We ran HSE06 on Cs2AgBr (P4/mmm) and found that its computed minimum direct band gap is 1.833 eV.
We ran PET-OMat-S (machine-learned potential) on wurtzite-stannite Cu2CdSiSe4 (uniaxial [100] strain of +2%) and found that its lowest ω_opt(Γ) (< 0 if imaginary) is 30.75 cm-1.
When HfNbN2 (Pmm2) is calculated with HSE06, the computed band gap E_g is 0.00 eV.
We ran WC on BeZnSe2 (P-4m2) (-2% uniaxial strain along [001]) and found that its computed minimum direct band gap is 2.307 eV.
We ran MACE-MPA-0 (machine-learned potential) on rhombohedral ordered Cd0.6Zn0.4S0.8Se0.2 (R3m, rhombohedral) (uniaxial [11-20] strain of -1.5%) and found that its E(ε) − E(0) is 0.884 meV/atom and its uniaxial stress (+ tensile, − compressive) is -0.778 GPa.
When rhombohedral Hg7Se6Te (R3m, rhombohedral) (at p = 1 GPa) is calculated with Stillinger-Weber (force field), the lowest ω_opt(Γ) (< 0 if imaginary) is 18.14 cm-1.
We ran HSE06 on trigonal CsNaHgF6 (P312, trigonal) and found that its DOS near E_F (about ±0.2 eV) is 1.177 states/eV per atom.
We ran PET-OMat-S (machine-learned potential) on MnGe (P213) and found that its volume is 13.7 Å³ per atom.
We ran r2SCAN on rhombohedral RbReCl6 (R-3, rhombohedral) (under biaxial strain of +1% in the (10-10) plane) and found that its lowest ω_opt(Γ) (< 0 if imaginary) is 41.47 cm-1.
We ran r2SCAN on TiTaHfRu3 (P3m1) and found that its DOS near E_F (about ±0.2 eV) is 0.570 states/eV per atom, its intraband plasma frequency ω_p (isotropic average) is 4.091 eV, its ħω_p,ab is 3.927 eV, its ħω_p,c is 4.401 eV, its product of resistivity and electron mean free path, averaged over directions is 14.77 10⁻¹⁶ Ω m² and its (ρλ)_ab is 15.74 10⁻¹⁶ Ω m².
When cubic ordered CoSn0.25Ge1.75 (P-43m, cubic) is calculated with SevenNet-0 (machine-learned potential), the volume is 15.8 Å³ per atom.
When tetragonal Au2CdI4 (I-42m, tetragonal) is calculated with WC, the average electron effective mass is 0.15 m₀.
When tetragonal La3In2 (I4/mmm, tetragonal) is calculated with PBEsol, the enthalpy of formation is -0.39 eV per atom.
When body-centered cubic vanadium is calculated with revTPSS, the volume is 13.1 Å³ per atom. As measured, it has a volume of 13.94 Å³/atom (diffraction).
When 9R copper is calculated with PBEsol, the phonon-induced electrical resistivity parallel to the basal plane at room temperature is 1.937 μΩ·cm, the ρ_ph(300 K) along c is 1.827 μΩ·cm, the electron-phonon coupling strength λ is 0.128 and the electron mean free path λ (300 K) is 37.76 nm. As measured, Cu (Fm-3m) has a resistivity of 1.72 μΩ cm (OFHC copper) and an electron–phonon coupling constant of 0.13 (average over Fermi surface). As measured, Cu (fcc, Fm-3m) has a resistivity of 1.7 μΩ cm (293 K).
We ran PBEsol on hexagonal Cd2MnSe3 (P63mc, hexagonal) (remark: not the ground state) and found that its enthalpy of formation is -0.44 eV per atom.
We ran PBEsol on orthorhombic Cs2PdF3Cl (Amm2, orthorhombic) and found that its computed minimum direct band gap is 1.878 eV.
We ran GFN1-xTB (tight binding) on rhombohedral rhodium metal (R-3m, rhombohedral) and found that its lowest ω_opt(Γ) (< 0 if imaginary) is 73.90 cm-1.
When rhombohedral ScSbNi2O6 (R3, rhombohedral) (-1.5% (11-20) biaxial strain, out-of-plane dimension fixed) is calculated with SevenNet-l3i5 (machine-learned potential) (remark: not the ground state), the lowest ω_opt(Γ) (< 0 if imaginary) is 160.0 cm-1.
When monoclinic ordered Hf0.5Zr0.5PtS4 (C2/m, monoclinic) is calculated with r2SCAN (remark: doubtful: it includes the strain energy of another functional's geometry), the enthalpy of formation is -1.13 eV per atom.
We ran HSE06 on orthorhombic TiIrAl4 (Cmmm, orthorhombic) and found that its volume is 18.2 Å³ per atom.
We ran SevenNet-l3i5 (machine-learned potential) on rhombohedral NaBi2TaO6 (R3, rhombohedral) (under biaxial strain of +3% in the (10-10) plane) and found that its E(ε) − E(0) is 6.181 meV/atom and its average in-plane stress (σ_xx + σ_yy)/2 (tensile > 0) is 2.131 GPa.
We ran r2SCAN on tetragonal AuInI4 (I-4, tetragonal) and found that its volume is 41.9 Å³ per atom.
We ran GLLB-SC on trigonal Sr2SF2 (P-3m1, trigonal) (remark: doubtful) and found that its hole conductivity effective mass (directional harmonic mean) is 1.784 m₀.
When cubic CmNi2 (Fd-3m, cubic) is calculated with r2SCAN, the lowest ω_opt(Γ) (< 0 if imaginary) is 101.8 cm-1.
We ran r2SCAN on monoclinic K2ThAu2Te4 (C2/m, monoclinic) (remark: doubtful) and found that its static dielectric constant κ is 12.5.
When trigonal In2GaAl3As6 (P3m1, trigonal) is calculated with SOGGA, the enthalpy of formation is -0.24 eV per atom.
We ran GFN1-xTB (tight binding) on trigonal ordered Sn0.25Si0.75 (P-3m1, trigonal) (at p = 4.5 GPa) and found that its volume is 22.9 Å³ per atom.
When CaPdO3 (Cmcm) is calculated with TPSS (remark: doubtful: it includes the strain energy of another functional's geometry), the enthalpy of formation is -1.53 eV per atom.
When rhombohedral In2Al5P3Sb4 (R3m, rhombohedral) is calculated with r2SCAN50, the computed band gap E_g is 2.66 eV.
When tetragonal K5InO2S (P4/mmm, tetragonal) is calculated with PBEsol, the DOS near E_F (about ±0.2 eV) is 0.284 states/eV per atom, the VRH shear modulus G is 13.16 GPa, the polycrystalline Young's modulus (Hill) is 32.90 GPa, the C11 is 41.30 GPa, the C12 is 6.21 GPa and the C13 is 13.35 GPa.
When monoclinic Ti2Pd3 (C2/m, monoclinic) is calculated with AM05 (remark: doubtful: it includes the strain energy of another functional's geometry), the enthalpy of formation is -0.58 eV per atom.